We ran DFT (PBEsol) on ordered In0.25Ga0.75As0.5Sb0.5 [Cm, No. 8] and found that its bulk modulus B is 56 GPa.
We ran DFT (PBEsol) on Ti2Rh5Si [Pbam, No. 55] and found that its bulk modulus B is 251 GPa.
We ran MACE-MPA-0 (machine-learned potential) on In4AsP3S4 [Cm] and found that its bulk modulus B is 48 GPa.
When Ca3PtAl3Sn2 [P-62m, No. 189] is calculated with DFT (PBEsol), the bulk modulus B is 66 GPa.
We ran DFT (PBEsol) on Cs2MgI4 [I4/mmm, No. 139] and found that its bulk modulus B is 13 GPa.
We ran PET-MAD-S 1.6 (machine-learned potential) on ordered Mg0.2Cd0.4Zn0.4S [Cm, No. 8] and found that its bulk modulus B is 65 GPa.
We ran DFT (PBEsol) on ScZrSe3 [P-6c2, No. 188] and found that its bulk modulus B is 47 GPa.
When ordered Ag2Te0.5Se2.5 [I4/m, No. 87] is calculated with PET-OMat-S (machine-learned potential), the bulk modulus B is 59 GPa.
We ran SevenNet-0 (machine-learned potential) on MgHf2C [R-3m, No. 166] and found that its bulk modulus B is 90 GPa.
We ran EAM (force field) on Ag3Cu [R-3m] and found that its bulk modulus B is 117 GPa.
We ran PET-OMAD-S+D3(BJ) (machine-learned potential) on ordered Hf0.75Ti0.25S0.5Se1.5 [C2, No. 5] and found that its bulk modulus B is 45 GPa.
As measured, ZnGa2Se4 (defect stannite, I-42m) has a bulk modulus of 47 GPa (powder, 300 K, high-pressure X-ray diffraction). When ZnGa2Se4 [Fd-3m, No. 227] is calculated with DFT (PBEsol), the bulk modulus B is 71 GPa.
Measurements on SrWO4 (I41/a) find a bulk modulus of 64 GPa. When SrWO4 [P2/c, No. 13] is calculated with PET-OMat-S+D3(BJ) (machine-learned potential), the bulk modulus B is 81 GPa.
We ran DFT (PBEsol) on ordered InAs0.8Sb0.2 [Imm2, No. 44] and found that its bulk modulus B is 52 GPa.
We ran PET-OMat-S+D3(BJ) (machine-learned potential) on Zn4As5P3 [P1] and found that its bulk modulus B is 63 GPa.
When VMnCoPt [P-1, No. 2] is calculated with DFT (PBEsol) (remark: doubtful), the bulk modulus B is 239 GPa.
When ordered NaInAs0.75P0.25 [P1, No. 1] is calculated with DFT (PBEsol), the bulk modulus B is 31 GPa.
We ran DFT (PBEsol) on Mg4LaIr2 [P4_2/mnm, No. 136] and found that its bulk modulus B is 79 GPa.
We ran hybrid DFT (HSE06) on Zn2GaPN4 [Pmn2_1, No. 31] and found that its bulk modulus B is 197 GPa.
When V3Cr4 [R3m, No. 160] is calculated with SevenNet-l3i5 (machine-learned potential), the bulk modulus B is 239 GPa.
We ran SevenNet-0 (machine-learned potential) on ScAg3Zn2 [P63/mmc] and found that its bulk modulus B is 80 GPa.
When ordered CsNa0.5Li0.5Se [P-4m2, No. 115] is calculated with DFT (PBEsol), the bulk modulus B is 21 GPa.
When Ce6CoSn2 [P-62m, No. 189] is calculated with PET-OMat-S (machine-learned potential), the bulk modulus B is 38 GPa.
When SnReS4 [Cm, No. 8] is calculated with rVV10, the bulk modulus B is 49 GPa.